- Hf3NbC2N2 (P4mm): MACE-MPA-0 (machine-learned potential) c44 129.9 GPa, ν_VRH 0.263, longitudinal sound velocity vl (polycrystalline) 6.332 km s⁻¹, transverse elastic wave velocity in the polycrystal 3.589 km s⁻¹, Debye temperature from elastic wave velocities 520.5 K
- AuAgCu2 (P4/mmm): EAM (force field) c44 61.76 GPa, ν_VRH 0.396, longitudinal sound velocity vl (polycrystalline) 3.644 km s⁻¹, transverse elastic wave velocity in the polycrystal 1.512 km s⁻¹, Debye temperature from elastic wave velocities 208.4 K
- Zr4AgCu (P4/mmm): EAM (force field) (remark: doubtful: it relaxed to a cell whose proportions differ from the given one's by over 8%) c44 65.27 GPa, ν_VRH 0.361, longitudinal sound velocity vl (polycrystalline) 4.515 km s⁻¹, transverse elastic wave velocity in the polycrystal 2.103 km s⁻¹, Debye temperature from elastic wave velocities 260.1 K
- LiNbO3-type MgSiO3: PET-OMat-S (machine-learned potential) c44 125.5 GPa, ν_VRH 0.239, longitudinal sound velocity vl (polycrystalline) 10.11 km s⁻¹, transverse elastic wave velocity in the polycrystal 5.924 km s⁻¹, Debye temperature from elastic wave velocities 953.1 K; vs expt.: MgSiO3 (Pbca): Debye temperature 732 K (single crystal, from elastic constants, mean sound speed from measured single-crystal elastic constants); MgSiO3 (orthorhombic): Poisson's ratio 0.216 (single crystal, 298 K, Hill average from single-crystal elastic constants, Brillouin scattering); MgSiO3 (perovskite, Pnma): longitudinal speed of sound 10.7 km/s (300 K), transverse speed of sound 6.53 km/s (298 K)